Computed values

With DFT (r2SCAN), we obtain for monoclinic sodium plumbite (C2/c, monoclinic) (using the Ag₂PbO₂ cell parameters) (remark: doubtful) a harmonic average of the effective mass of holes over crystal directions of 1.564 m₀. With DFT (LDA), we obtain for CdHgS2 (P3m1) (-2% uniaxial strain along [11-20]) an elastic strain energy of 1.408 meV/atom and a σ_uniaxial (tensile > 0) of -0.923 GPa. Calculations on monoclinic W₄S₃Se₄Te (Cm, monoclinic) ([010] axis strained uniaxially by +1.6%) with rev-vdW-DF2 yield a harmonic average of the effective mass of holes over crystal directions of 0.882 m₀, an elastic strain energy of 2.854 meV/atom and a σ_uniaxial (tensile > 0) of 2.840 GPa. With GFN1-xTB (tight binding), we obtain for orthorhombic InGa₃P₃Sb (Pmm2, orthorhombic) (remark: without LO-TO splitting) an ω_max(Γ) of 344 cm^-1. With PBEsol+D3(BJ), we obtain for rutile germanium oxide (P4₂/mnm, tetragonal) ([100] axis strained uniaxially by +1%) a volume per atom of 9 Å^3/atom. Experiment gives unstrained GeO2 (P42/mnm) a volume of 9.22 Å³/atom (diffraction). With CHGNet 0.3.0 (machine-learned potential), we obtain for SrCu2As2 (P-3m1) (+2.4% biaxial strain in the (0001) plane, other dimensions held) an elastic strain energy of 8.478 meV/atom and an average in-plane stress (tensile positive) of 2.590 GPa. With DFT-PBEsol, we obtain for orthorhombic Ga₃AlN₄ (Amm2, orthorhombic) a lowest optical phonon frequency at Γ (imaginary shown as negative) of 136.3 cm^-1, an average electronic part of the relative permittivity of 5.529 and a directionally averaged long-wavelength refractive index of 2.351. With GLLB-SC, we obtain for monoclinic GaAlS₃ (Cc, monoclinic) ((001) biaxial strain, ε = +0.75%) a calculated Eg of 4.0 eV. With MACE-MPA-0 (machine-learned potential), we obtain for tetragonal AgCuAl₂ (P4/mmm, tetragonal) a lowest optical phonon frequency at Γ (imaginary shown as negative) of 46.15 cm^-1. With revPBE, we obtain for tetragonal NaTiAs (P4/nmm, tetragonal) a ΔEf of -0.6 eV atom⁻¹. With DFT-PBE, we obtain for wurtzite mercuric selenide (P6₃mc, hexagonal) an incompressibility of 42 GPa. Experimentally, HgSe (F-43m) has a bulk modulus of 53.8 GPa. With DFT (r2SCAN), we obtain for trigonal Mn₂CoF₉ (P-3m1, trigonal) a net magnetization of 0.9 μB per atom. With DFT (LDA), we obtain for trigonal Cu₂ScGaO₄ (P-3m1, trigonal) a volume per atom of 11 Å^3/atom. Calculations on infinite-layer CaFeO₂ (P4/mmm, tetragonal) with DFT-PBEsol yield a unit cell dimension a of 3.782 Å, a c of 3.167 Å, a theoretical density of 4.690 g/cc and a mean nearest-neighbor separation of 2.035 Å. In the lab, it shows a = 3.891, c = 3.354 Å (diffraction). Calculations on monoclinic PtV₂P₂Br₂ (C2/m, monoclinic) with DFT-PBE yield a lowest optical phonon frequency at Γ (imaginary shown as negative) of 82.58 cm^-1. With PET-OMat-S (machine-learned potential), we obtain for L12 trinickel silicide an incompressibility of 215 GPa. With HSE06@PBE, we obtain for Cs2FI (P4/mbm) a calculated minimum direct band gap of 4.159 eV. Calculations on cubic VFeCoGe (F-43m, cubic) with SevenNet-l3i5 (machine-learned potential) yield a ΔEf of -0.3 eV atom⁻¹. With DFT-PBEsol, we obtain for stannite-type copper manganese tin sulfide a density of electronic states g(E) within roughly 0.2 eV on either side of the Fermi level of 0.154 states/eV per atom, an electron spin polarization in an energy window around EF of 21.24 % and a maximum local spin moment of 3.893 μ_B. When it is measured, the ordered moment is 4.28 μB (single crystal, for Mn, 2 K, single-crystal neutron diffraction). Calculations on rhombohedral GaAlO₃ (R-3, rhombohedral) with DFT-PBE yield a unit cell dimension a of 4.932 Å, a c of 13.41 Å, a theoretical density of 5.104 g/cc, a mean nearest-neighbor separation of 1.899 Å, a d_min(Al–first shell) of 1.890 Å and a longest Al bond length in the first coordination shell of 1.976 Å. Calculations on cubic Ba₂TiSnO₆ (Fm-3m, cubic) (under 8 GPa) with DFT-PBEsol yield a lowest optical phonon frequency at Γ (imaginary shown as negative) of 133.8 cm^-1. Calculations on orthorhombic TaSiC₂ (Pmm2, orthorhombic) with DFT (LDA) yield a density of electronic states g(E) within roughly 0.2 eV on either side of the Fermi level of 0.370 states/eV per atom. Calculations on tausonite (strontium titanium oxide) with DFT-PBEsol (remark: doubtful) yield a harmonic average of the effective mass of holes over crystal directions of 1.112 m₀. Calculations on cubic Ba₂AgO₆I (Fm-3m, cubic) (under 9 GPa) with DFT-PBEsol yield a volume per atom of 14 Å^3/atom.